DFT results

La2Pd3IrSn4 (P4mm, tetragonal); DFT (PBE); formation enthalpy: -0.77 eV atom⁻¹
TiSiC2 (Cm, monoclinic), under biaxial strain of +1.2% in the (001) plane; DFT (PBE); V/N: 12.0 Å³ per atom
Mn5SbO8 (R-3m, rhombohedral); PBE+U; V/N: 12.6 Å³ per atom
Hg2PBr, two-dimensional crystal; RPBE (remark: doubtful); vacuum work function: 3.92 eV
Pb2InN (Cmcm); PET-MAD-S 1.6 (machine-learned potential) (remark: without LO-TO splitting); highest Γ-point phonon frequency: 304 cm-1
MnFePdNi5 (P4/mmm), -0.8% biaxial strain in the (100) plane; MACE-MPA-0 (machine-learned potential); V/N: 11.9 Å³ per atom
ordered RuGe0.25Si0.75 (R3, rhombohedral), +0.75% strain applied along the [0001] axis; revPBE; calculated minimum direct band gap: 0.274 eV
K5AuAs2 (P63/mmc, hexagonal), under biaxial strain of -0.8% in the (10-10) plane; CHGNet 0.3.0 (machine-learned potential); V/N: 34.9 Å³ per atom [expt.: unstrained K5AuAs2 (P63/mmc): volume = 34.15 Å³/atom (diffraction)]